DFT results

Crystal, Space group, System, Method, Calculated E_gap [eV], experiment
MgCdGeSiO6, R3, +3% biaxial strain in the (0001) plane, PBE0@PBE, 5.07, -
TaNbV2O10, "Pm, monoclinic", -, HSE06, 3.12, -
SnBrI, -, 2D sheet, HSE06@PBE, 2.87, -
CoPd3Ge2Si2, Pm, at 9 GPa, LDA (VWN), 0.00, -
cubic SbNa3, -, -, PBE+SOC, 0.34, "SbNa3 (hexagonal, P63/mmc): band gap = 1.1 eV (n-type photocathode)"
BaCaTi2O6, "Fm-3m, cubic", lattice fixed to that of BaSrTi2O6, HSE03, 2.94, -
Li4MoFe3P4, "Amm2, orthorhombic", -, LDA, 0.00, -
TaMoSn2S8, Pmm2, +0.5% biaxial strain in the (010) plane, PBE+D3(BJ), 0.00, -
FeI2, -, "sheet, +2.4% biaxial strain in its plane", HSE03, 0.00, -
potassium tetrachloropalladate, "P4/mmm, tetragonal", "+1.5% biaxial strain in (001), no Poisson relaxation", HSE06@PBE, 2.99, "unstrained K2PdCl4 (P4/mmm): optical gap = 1.83 eV (single crystal, 8 K, optical absorption)"
Al4P3As, I-42m, -, LDA, 1.25, -
SnSi3Ge4, "Cc, monoclinic", -, GFN1-xTB (tight binding), 0.17, -
Ti3S2Se2Te2, "C2/m, monoclinic", lattice fixed to that of Hf3S2Se2Te2, LDA, 0.00, -
AgNiAl3, "R3m, rhombohedral", -, r2SCAN, 0.00, -
CsCl-type ruthenium aluminide, -, pressurized to 4 GPa, revPBE, 0.00, "RuAl (Pm-3m) at ambient pressure: band gap = 0 eV (metallic, no gap)"
Ga2AlN3, "P3m1, trigonal", -, B3LYP, 3.98, "Ga2AlN3 (alloy, P63mc): band gap = 4.09 eV (film, photoluminescence peak)"